DFT results

| compound | symmetry | case | theory | remark | result | experiment |
|---|---|---|---|---|---|---|
| monoclinic Co8SnGe | #12 | - | r²SCAN | - | density 8.191 g/cm³; mean distance to the nearest neighbour 2.429 Å; lattice constant a 7.069 Å; lattice constant b 6.971 Å; lattice constant c 5.728 Å; β of the conventional cell 107.8 ° | - |
| tetragonal Ag2HgPbTe4 | #121 | - | optB88-vdW | doubtful: it includes the strain energy of another functional's geometry | energy of formation -0.03 eV/atom | - |
| tetragonal RbF2 | #139 | - | HSE | - | volume 19.6 Å³/atom | - |
| trigonal Mg2CdO3 | #164 | - | r²SCAN | doubtful | lattice thermal conductivity along the c axis at 300 K 8.332 W/(m K) | - |
| Zr3HfN4 | Pmm2 | - | GGA-PBEsol | - | bulk modulus 268 GPa | - |
| rhombohedral Ra2LaSbO6 | #148 | uniaxial strain ε = -0.75% along [11-20] | r²SCAN | doubtful: the reference from which the result counts may be unsound | energy relative to the unstrained cell -0.052 meV/atom | - |
| rhombohedral Ti4C3 | #160 | - | GGA-PBEsol | - | volume 11.3 Å³/atom | - |
| monoclinic BePb2SnTe4 | #10 | - | PET-MAD-S 1.6 (machine-learned potential) | - | volume 30.3 Å³/atom | - |
| BaCaMg2Au4Sn2 | C222 | - | PET-MAD-S 1.6 (machine-learned potential) | - | shear modulus (Hill average) 19.67 GPa; Young's modulus (Hill average) 53.62 GPa; highest zone-centre vibration of the computed cell 236.7 cm⁻¹; energy of mixing from BaMgAu2Sn and CaMgAu2Sn in the I-4m2 structure 13.94 meV/atom; Poisson's ratio (Hill average) 0.363; longitudinal speed of sound in a polycrystal 3.265 km/s | - |
| rhombohedral MgPb4S5 | #160 | - | r²SCAN | - | computed smallest direct gap 1.488 eV | - |
| hexagonal Ba2NiCuAs2 | #187 | - | GGA-PBEsol | - | bulk modulus 64 GPa | - |
| cubic MnPd2Pb | #225 | same cell size and shape as MnPd2Sn | r²SCAN | - | net moment 1.10 μB/atom | - |
| rhombohedral Li4AgCl5 | #160 | uniaxial strain ε = -2% along [1-100] | GGA-PBEsol | - | lowest optical phonon at the zone centre (negative if imaginary) 20.22 cm⁻¹; mean electronic relative permittivity 2.815; long-wavelength refractive index (mean over directions) 1.678 | - |
| L12 ZrAl3 | - | pressurized to 6 GPa | SevenNet-0 (machine-learned potential) | - | lowest optical phonon at the zone centre (negative if imaginary) 200.6 cm⁻¹ | - |
| rhombohedral InAl2BAs4 | #160 | - | LAK | doubtful: it includes the strain energy of another functional's geometry | energy of formation -0.19 eV/atom | - |
| rhombohedral BiScO3 | #161 | - | Hartree-Fock | doubtful | volume 15.4 Å³/atom | BiScO3 (C2): volume 13.73 Å³/atom (diffraction) |
| Y2Ag2Te | Amm2 | - | r²SCAN | - | volume 26.6 Å³/atom | - |
| hexagonal VSe | #194 | - | r²SCAN | not the ground state | lattice constant a 3.791 Å; lattice constant c 6.197 Å; density 5.594 g/cm³; mean distance to the nearest neighbour 2.682 Å; shortest distance from V to its first shell of neighbours 2.682 Å; longest distance from V to its first shell of neighbours 3.098 Å | a = 3.59, c = 5.99 Å (NiAs type (B8)) |
| tetragonal SrPdAl3 | #107 | strained +3.38% in shear between [001] and [110] | HISS | without LO-TO splitting | top optical phonon 295 cm-1 | - |
| CdI2-type SiS2 | P-3m1 | +2.25% uniaxial strain along [11-20] | rev-vdW-DF2 | - | volume 18.5 Å³/atom | unstrained SiS2 (I-42d): volume 21.34 Å³/atom (diffraction) |
| rhombohedral LuKO2 | #166 | - | HSE | - | computed band gap 2.28 eV | - |
| orthorhombic Mg2MoO5 | #63 | - | r2SCAN+D3(BJ)-ATM | - | volume 11.7 Å³/atom | - |
| tetragonal SrMgAl | #129 | - | rev-vdW-DF2 | - | energy of formation -0.18 eV/atom | - |
| hexagonal TiAgIn | #194 | - | GGA-PBEsol | - | energy of formation -0.08 eV/atom | - |